DFT results

ZrScTlSe<sub>5</sub> (Cmcm), light: sun, lifetime: 1, gap: HSE06, bands: semilocal; AMSET (on r²SCAN's bands); μ<sub>e</sub> in the photovoltaic cell 12.2 cm²/Vs; hole drift mobility in the PV cell 22.5 cm²/Vs
K2MnS2 (Ibam); r²SCAN+rVV10; density ρ 2.51 g cm⁻³; formation energy with respect to competing phases -39 meV per atom; cohesive energy of the solid 3.64 eV/atom
AgNi<sub>2</sub>La<sub>2</sub>(010) (Immm), treated as non-magnetic; r²SCAN+rVV10; γ<sub>surf</sub> 1.2 J m⁻²
Ni<sub>7</sub>Hf<sub>3</sub>(011) (P-1), treated as non-magnetic; r²SCAN; work function 3.2 eV
Al<sub>2</sub>MnCr<sub>3</sub>(110) (P4mm); r²SCAN (remark: on (110), nearest to Cr); DFT-r2SCAN reaction barrier for H<sub>2</sub> dissociation starting from the free molecule and clean surface 0.046 eV
GaCd<sub>7</sub> (P-6m2); GGA-PBEsol; magnetic moment 0.0 μB/atom
InPb<sub>2</sub>I<sub>5</sub> (I4/mcm); rev-vdW-DF2; atomic volume 37 Å³/atom
K<sub>3</sub>SbTe<sub>3</sub> (P2<sub>1</sub>3), point defect V<sub>K</sub><sup>×</sup>, K-rich chemical potentials; r²SCAN+rVV10; defect formation energy 3.3 eV
Cu<sub>2</sub>As(100) (P4/nmm); r²SCAN; work function 4.8 eV
orthorhombic perovskite lanthanum chromite; HSE06; calculated energy band gap 4.4 eV [experiment: band gap 3.21 eV (powder)]
Hf8GeTe7Se32 (C2/m); vdW-DF-cx; atomic volume 26 Å³/atom
Hf5ZrN6 (C2/m), (10-1) surface; the study of adsorption in HSE06 (starting from r²SCAN's structures); ΔE_H* (HSE06) -0.71 eV
AlGeTe (R-3m); r²SCAN; formation energy from the elements -0.4 eV/atom
MgSnN<sub>2</sub> (magnesium tin nitride) (R-3m), point defect V<sub>N</sub><sup>×</sup>, N-rich chemical potentials; r²SCAN+rVV10; defect formation energy 3.6 eV
SmNi2Sb2 (P4/nmm), (103) surface, no spin; r²SCAN; γ<sub>surf</sub> 0.9 J m⁻²
half-Heusler YPdBi (F-43m); r²SCAN; density ρ 8.98 g cm⁻³; formation energy with respect to competing phases -142 meV per atom; cohesive energy of the solid 4.55 eV/atom
BiSb<sub>7</sub>F<sub>40</sub>(-111) (P-1); r²SCAN+rVV10; γ<sub>surf</sub> 0.1 J m⁻²
SnAg<sub>4</sub>Se<sub>5</sub>(112) (I4/m); r²SCAN+rVV10; work function 5.3 eV
AuReTa<sub>6</sub>(312) (Pm-3); r²SCAN+rVV10; work function 4.2 eV
Ag2HgSnSeS3 (Cm); HSE06; magnetic moment 0.0 μB/atom
CuYBaTe<sub>3</sub> (Cmcm); HSE06; calculated energy band gap 1.2 eV
La2O2(O2) (C2/m), interstitial S; r²SCAN, against HSE06's band edges; donor level below the CBM 3.59 eV; energy of the defect's acceptor level (E<sub>VBM</sub> = 0) 3.24 eV; ionization energy of the deepest defect level, measured from the nearer band edge 2.04 eV
NdLiS<sub>2</sub>(102) (P2<sub>1</sub>/c); r²SCAN+rVV10 (remark: 4f levels left out); ionization energy 5.3 eV
ZnIn2GeN4 (Pmn21), (110) surface; r²SCAN; γ<sub>surf</sub> 1.4 J m⁻²
Rb<sub>2</sub>Ti<sub>4</sub>O<sub>9</sub> (rubidium tetratitanate) (C2/m), point defect V<sub>O</sub><sup>×</sup>; r²SCAN+U; ΔM<sub>tot</sub> per vacancy 2 Bohr magnetons
wurtzite-derived orthorhombic zinc tin nitride (Pna2<sub>1</sub>); r²SCAN; bulk modulus B<sub>0</sub> 151 GPa
roquesite (copper indium sulfide); DD-r²SCANH with spin-orbit coupling; minimum direct energy gap less the fundamental gap with the dielectric-dependent hybrid DD-r²SCANH 0.00 eV
Ca<sub>3</sub>Al<sub>2</sub>O<sub>6</sub> (tricalcium aluminate) (P2<sub>1</sub>); r²SCAN; formation energy from the elements -3.2 eV/atom [experiment: Ca3Al2O6 (Pa-3): formation enthalpy -3590 kJ/mol (298 K, thermochemical tables)]
Ta<sub>2</sub>S<sub>3</sub> (P2<sub>1</sub>/m); r²SCAN+rVV10; density ρ 8.67 g cm⁻³; formation energy with respect to competing phases 59 meV per atom; cohesive energy of the solid 6.36 eV/atom; N(E<sub>F</sub>) 0.45 per eV per atom
PtW(211) (Fd-3m); r²SCAN; γ<sub>surf</sub> 2.4 J m⁻²
Cs2WO4 (C2/m), (10-1) surface; r²SCAN+rVV10 (remark: perhaps lowered by a distortion); γ<sub>surf</sub> 0.3 J m⁻²
NbSi15B8P8 (C2); r²SCANh; density ρ 2.87 g cm⁻³; formation energy with respect to competing phases 162 meV per atom